Calculated properties

r²SCAN-L predicts that Ga3Al2AsSb4 (space group Imm2, no. 44) (+1.5% uniaxial strain parallel to [010]) has a volume of 28 Å³/atom.
DFT (PBEsol) gives NaAgYInI6 (space group R3, no. 146) ((0001) biaxial strain, ε = -2%) a volume of 37 Å³/atom.
PET-MAD-S 1.6 (machine-learned potential) predicts that magnesium zinc oxide (Mg4ZnO5) (space group R-3m, no. 166) (pressure: 3 GPa) has a volume of 9 Å³/atom.
r²SCAN+SOC predicts that Ga5N4Sb (space group R3m, no. 160) has a volume of 15 Å³/atom.
DFT (r2SCAN) gives scandium zirconium tin nitride (ScZrSnN) (space group P6_3mc, no. 186) a volume of 17 Å³/atom.
DFT (r2SCAN) predicts that the Ir-In compound IrIn6 (space group P4/mmm, no. 123) (pressure: 2 GPa) has a volume of 23 Å³/atom.
optB86b-vdW predicts that titanium rhodium bismuth arsenide (Ti2Rh2BiAs) (space group P-4m2, no. 115) has a volume of 18 Å³/atom.
DFT (r2SCAN) predicts that zincblende CdTe has a volume of 35 Å³/atom. Experiment gives CdTe (F-43m) a volume of 34.01 Å³/atom (diffraction).
MACE-MPA-0 (machine-learned potential) gives barium silicide (BaSi2) (space group P6/mmm, no. 191) (+1% uniaxial strain parallel to [11-20]) a volume of 26 Å³/atom. In the lab, unstrained BaSi2 (P6/mmm) shows a volume of 26.87 Å³/atom (diffraction).
DFT (r2SCAN) gives titanium copper silicide (Ti3Cu4Si2) (space group P-62m, no. 189) a volume of 14 Å³/atom.
MACE-MPA-0 (machine-learned potential) gives MgMn3Se3Te (space group P3m1, no. 156) (remark: not the ground state) a volume of 28 Å³/atom.
PET-OMat-S (machine-learned potential) gives vanadium phosphide (VP4) (space group C2/c, no. 15) a volume of 16 Å³/atom.
DFT (r2SCAN) gives the Ti-Au-Zn compound Ti3AuZn2 (space group P4mm, no. 99) a volume of 16 Å³/atom.
rMS-RPBEl predicts that potassium indium bromide (K2InBr5) (space group C2, no. 5) has a volume of 47 Å³/atom.
DFT (LDA) gives SnSi6C2Ge5 (space group R3m, no. 160) a volume of 18 Å³/atom.
BEEF-vdW gives NbAsS (space group Immm, no. 71) a volume of 18 Å³/atom.
hybrid DFT (HSE06) predicts that lithium niobium oxide (Li5NbO5) (space group C2/m, no. 12) has a volume of 10 Å³/atom.
hybrid DFT (HSE06) predicts that the Y-Ru-Au compound Y3Ru2Au (space group P4/mmm, no. 123) (-1.5% uniaxial strain parallel to [100]) has a volume of 21 Å³/atom.
DFT (r2SCAN) predicts that the In-Zn compound InZn (space group I4_1/amd, no. 141) has a volume of 20 Å³/atom.
DFT (PBEsol) gives the Hf-Rh-Cu compound HfRh2Cu (space group P4/mmm, no. 123) a volume of 14 Å³/atom.
DFT (PBEsol) predicts that BaZrS3 (space group C2/m) has a volume of 25 Å³/atom.
rVV10+U gives the Ca-Ni-Zn-Al compound CaNiZnAl2 (space group I4mm, no. 107) a volume of 18 Å³/atom.
hybrid DFT (HSE06) predicts that LaHgSbO (space group P4/nmm, no. 129) has a volume of 23 Å³/atom.
DFT (PBEsol) predicts that Ir2NiPt2 (space group R-3m) has a volume of 14 Å³/atom.
DFT (PBEsol) predicts that CdMg2STe2 (space group C222) has a volume of 26 Å³/atom.
DFT (PBEsol) predicts that silver mercury indium sulfide (AgHgInS3) (space group Cm, no. 8) has a volume of 24 Å³/atom.
PET-OMat-S (machine-learned potential) predicts that Ba2GaSi5In2 (space group Amm2, no. 38) has a volume of 24 Å³/atom.
GFN1-xTB (tight binding) gives Ga4AlP4Sb (space group Imm2, no. 44) ((001) biaxial strain, ε = -1%) a volume of 23 Å³/atom.
rev-vdW-DF2 predicts that GaBNAs (space group P-6m2, no. 187) has a volume of 16 Å³/atom.
hybrid DFT (HSE06) gives barium antimonide (Ba2Sb) (space group I4/mmm, no. 139) a volume of 43 Å³/atom.
r²SCAN+D3(BJ) gives zinc selenide (ZnSe) (space group Cm, no. 8) a volume of 22 Å³/atom. Experiment gives ZnSe (F-43m) a volume of 22.55 Å³/atom (diffraction).
DFT (r2SCAN) predicts that Rh3Cd (space group P63/mmc) has a volume of 15 Å³/atom.